LDA gives Nb2Mo2W2IrPt (P1, triclinic) (superlattice with 4/4 periodicity) a ΔHf of -0.19 eV per atom.
GGA-PBEsol predicts that ordered Hf0.5Ti0.5SiO4 (Cmmm, orthorhombic) (superlattice with 2/2 periodicity) has a volume of 9.6 A^3/atom.
PET-OMat-S (machine-learned potential) gives AgSn (R-3m) a volume of 22.8 A^3/atom.
HSE06@PBE predicts that an atomically thin sheet of WSTe (bilayer, one layer rotated by 180°, S directly above Te) (remark: doubtful: the smearing may have much effect on the result) has an ionization energy of 3.38 eV.
PET-MAD-S 1.6 (machine-learned potential) predicts that Zr2Ti2NbWN6 (P3m1, trigonal) (superlattice with 1/1 periodicity) has a volume of 10.7 A^3/atom.
GGA-PBEsol gives a sheet of WTe2 (two layers, turned 180°, Te over W) an ionization energy of 4.65 eV.
EAM (force field) gives PtAg4 (R-3m, rhombohedral) a volume of 16.3 A^3/atom.
GGA-PBEsol predicts that ordered EuSe0.5Te0.5 (P4/mmm, tetragonal) has a N(E) within ~0.4 eV of EF of 0.923 states/eV per atom, a spin polarisation near the Fermi level of 81.23 % and a highest spin moment of any atom of 6.589 μ_B.
PBE+D3(BJ) gives an atomically thin sheet of VPO3 (remark: doubtful: a missing or small moment may come from starting with too little spin, or none) a cell length a of 4.689 Å, an avg. NN distance rNN of 1.671 Å and a thickness excluding van der Waals radii of 2.863 Å.
LDA gives ordered Cd0.75Hg0.25S0.5Te0.5 (P3m1, trigonal) a compression modulus of 52 GPa.
HSE06@PBE predicts that an atomically thin sheet of CdI2 (bilayer, one layer rotated by 180°, I over deeper-lying I) has a CBM depth below vacuum of 3.67 eV.
GLLB-SC predicts that β-cristobalite SiO2 (Fd-3m, cubic) (remark: doubtful) has an orientationally averaged effective hole mass (harmonic average) of 1.407 m₀.
GGA-PBEsol predicts that TaSnC2 (P3m1, trigonal) (superlattice with 4/4 periodicity) has a volume of 14.8 A^3/atom.
LDA gives an atomically thin sheet of PtSe2 (bilayer, one layer rotated by 180°, Se over deeper-lying Se) (remark: doubtful) a CBM depth below vacuum of 4.63 eV.
GGA-PBEsol predicts that TaNb5C6 (P-62m, hexagonal) has a ΔHf of -0.55 eV per atom.
vdW-DF-cx predicts that Au2Bi2PNCl2 (R3m, rhombohedral) (superlattice with 1/1 periodicity) has a N(E) within ~0.4 eV of EF of 0.373 states/eV per atom.
LDA gives an atomically thin sheet of Bi2SeTe2 (remark: doubtful) a CBM depth below vacuum of 4.88 eV.
GGA-PBEsol predicts that cubic perovskite SrTaO3 has a cell length a of 4.023 Å, a volumetric mass density of 8.075 g/cc, an avg. NN distance rNN of 2.178 Å and a mean bond length at the Ta site for 6-fold coordination of 2.011 Å. In the lab, SrTaO3 (Pm-3m) shows a = 4.05 Å (film, 74 nm, FFT of cross-sectional TEM image).
rVV10 predicts that a sheet of GeGaSbTe4 has a cell length a of 4.146 Å, an avg. NN distance rNN of 2.904 Å and a thickness excluding van der Waals radii of 11.14 Å.
rev-vdW-DF2 gives an atomically thin sheet of C a computed VBM–CBM gap of 0.00 eV.
rev-vdW-DF2 predicts that an atomically thin sheet of Si3H (parallel bilayer, H-on-Si stacking) has an ionization energy of 4.82 eV.
GGA-PBEsol predicts that Mg3Zn3S2Se4 (Pmn21, orthorhombic) (superlattice with 2/2 periodicity) (remark: doubtful) has an orientationally averaged effective hole mass (harmonic average) of 0.401 m₀.
revPBE gives ordered Hf0.5Ti0.5GeSi (P2, monoclinic) (superlattice with 2/2 periodicity) a ΔHf of -0.42 eV per atom.
GGA-PBEsol gives Gd2LaYO6 (P3m1, trigonal) (superlattice with 1/1 periodicity) a highest spin moment of any atom of 6.778 μ_B.